HfMgPdZr (1 1 0) (P4mm), 13.8 Å film | r2SCAN+SOC | calculated band gap: 0.00 eV
Bi₂O₆Sr (P-31m) | LDA | calculated band gap: 1.21 eV [observed: optical gap 1.93 eV (diffuse reflectance)]
CoFeNi₂Pt₄ (I4/mmm) | HISS | calculated band gap: 0.00 eV
BrClH₂Yb₂ (P4mm) | PBEsol (remark: doubtful: two programs disagree under PBEsol) | calculated band gap: 0.47 eV
Hf₃Rh₂Ta (1 1 0) (P4/mmm), 9.2 Å film | r2SCAN | calculated band gap: 0.00 eV
Cd₂MgO₆Zn₃ (Cm) | CAM-B3LYP | calculated band gap: 5.38 eV
AgHf₆Sb₂, (10-10)-cut slab, about 13 Å thick (on the ordered crystal's own axes) | HSEsol | calculated band gap: 0.00 eV
Sr3Ni (P6322) | HSE06 | calculated band gap: 0.00 eV
H₄N₂Sr (0 0 1) (I4₁/amd), 13.6 Å film | WC | calculated band gap: 2.07 eV
Ag2CuAl2 (R-3m), (10-11) surface, 9.9 Å film | HISS | calculated band gap: 0.00 eV
Ru3RhAl8 (Immm) | PBEsol (remark: doubtful: it relaxed to a cell whose proportions differ from the given one's by over 8%) | calculated band gap: 0.00 eV
Cd2HgTe3 (Cc), (010) surface, 13.8 Å film | HISS | calculated band gap: 1.85 eV
chalcopyrite In₀.₅Ga₀.₅As (1 1 0), 12.5 Å film | HSEsol | calculated band gap: 1.36 eV [observed: bulk In0.5Ga0.5As (alloy, F-43m): band gap 0.81 eV]
KO₂Tl (11-20) (R-3m), 8.6 Å film | HISS | calculated band gap: 3.14 eV
Sc2In3GaN6 (C2/m), (100) surface, 9.6 Å film | HSE06 | calculated band gap: 0.31 eV
HfRhGe (P-62m), (10-10) surface, 17.0 Å film | PBEsol | calculated band gap: 0.00 eV
BrCdF₂Tl (P4mm), two-dimensional crystal, 1 layer | HSE06 | calculated band gap: 1.57 eV
AlIn₂N₈Sc₂Y₃ (P2/m) | DSH | calculated band gap: 2.43 eV
NaO₆Zr₃ (Cm) | GAM | calculated band gap: 0.00 eV
C₂Zr₃ (R-3m) | HSE06 | calculated band gap: 0.00 eV
YSc2Pd4In (R-3m), (10-10) surface, 4.0 Å film | MS-PBEl | calculated band gap: 0.00 eV
Pb3Zn2S2Te3 (Cm), (010) surface, 8.2 Å film | r2SCAN+rVV10 | calculated band gap: 1.24 eV
Ba₂O₈Sn₃ (1 1 0) (C2/m), 17.1 Å film | HSE06 | calculated band gap: 3.60 eV
Al₂SSeTe (Cc) | HSE06 | calculated band gap: 3.45 eV
AgInSTe (I2₁2₁2₁) | LDA (remark: doubtful: the gap is so narrow that the bands may be crossed or inverted) | calculated band gap: 0.07 eV
ordered MoSe₀.₅Te₁.₅ (P2/m) | HSE06 | calculated band gap: 1.08 eV
MoS₂Se₂W (Pmc2₁) | r2SCAN+rVV10 | calculated band gap: 1.01 eV [observed: MoS2Se2W (alloy, P63/mmc): optical gap 1.74 eV (nanostructure, UV-Vis absorbance)]
D022 Ni₃Ta (1 0 0) (I4/mmm), 3.6 Å film | HSE06 | calculated band gap: 0.00 eV
MgAu8Ga2 (C2/m), (100) surface, 14.2 Å film | r2SCAN | calculated band gap: 0.00 eV
CoIr₂Zn (1 0 0) (I-4m2), 5.5 Å film | HSE12s | calculated band gap: 0.00 eV
Co₂Hf₄SbSn (P-1) | HSEsol | calculated band gap: 0.00 eV
S₂Sc₃ (R-3m) | HISS | calculated band gap: 0.00 eV